Calculated properties

* Co4MnW3P4 in Pm, under biaxial strain of +1.6% in the (010) plane: GGA-PBEsol cell parameter a 5.887 angstrom, b-axis lattice constant 3.546 angstrom, unit cell dimension c 6.756 angstrom, crystal density 11.38 g/cm^3, mean nearest-neighbour (NN) spacing 2.280 angstrom, minimum first-shell distance around Mn 2.391 angstrom
* AlGaNP in P3m1: GGA-PBEsol crystal density 3.914 g/cm^3, mean nearest-neighbour (NN) spacing 2.058 angstrom, cell parameter a 3.459 angstrom, unit cell dimension c 5.801 angstrom, mean distance d_avg of the 4 nearest atoms from the P site 2.272 angstrom
* NdRbTe2 in R-3m: GGA-PBEsol N(E) within ~0.2 eV of EF 1.678 states/eV per atom, mean Fermi speed 0.532 10⁵ m/s, DOS spin polarization near EF 99.74 %, largest single-site spin moment (m_max) 2.987 μ_B
* PbTiBa2O6 in Fm-3m: SevenNet-l3i5 (machine-learned potential) mean atomic volume 14.7 Å3/atom
* Na2MgCd in P63/mmc, +4.5% uniaxial strain along [1-100]: GGA-PBE mean atomic volume 28.8 Å3/atom
* zirconium diselenide in P-3m1: PBE+D3(BJ) (remark: doubtful: the gap is so narrow that the bands may be crossed or inverted) computed minimum direct band gap 0.949 eV [expt.: smallest direct gap = 1.61 eV]
* antimony(III) telluride, two-dimensional crystal: MACE-MPA-0 (machine-learned potential) average in-plane Young's modulus Y2D 42.80 N/m
* SrPbZr2O6 in P4/mmm: MACE-MPA-0 (machine-learned potential) ΔHf -2.95 eV/atom
* C14 Zn2Ti, under biaxial strain of +1.5% in the (0001) plane: BLYP strain energy Es 3.834 meV per atom, mean in-plane stress σ∥ (positive = tensile) 2.728 GPa
* RhCo4Ag in P-6, +1.5% biaxial strain in the (10-10) plane: RPBE N(E) within ~0.2 eV of EF 0.914 states/eV per atom, DOS spin polarization near EF -68.90 %, largest single-site spin moment (m_max) 1.833 μ_B, mean in-plane stress σ∥ (positive = tensile) 3.779 GPa
* SnNbO3 in Pm-3m: MACE-MPA-0 (machine-learned potential) mean atomic volume 14.0 Å3/atom
* Zr2HfN3 in P-3m1: GGA-PBEsol N(E) within ~0.4 eV of EF 0.260 states/eV per atom, E − E(P-6m2 ordering) 0.720 meV per atom
* hafnium silicate in F-43m, under biaxial strain of -2.25% in the (001) plane, other dimensions fixed: GW (G0W0 from PBE) computed band gap 7.01 eV [expt.: unstrained HfSiO4 (amorphous): band gap = 6.0 eV]
* Hg2CrO4 in C2/c: r²SCAN+rVV10 hole effective mass (harmonic mean over directions) 0.597 m_0
* Ga2TlSb3 in I-4m2: GGA-PBE mean atomic volume 32.8 Å3/atom
* Pb3Zr3C4Ge2 in P3m1: rev-vdW-DF2 computed band gap 0.00 eV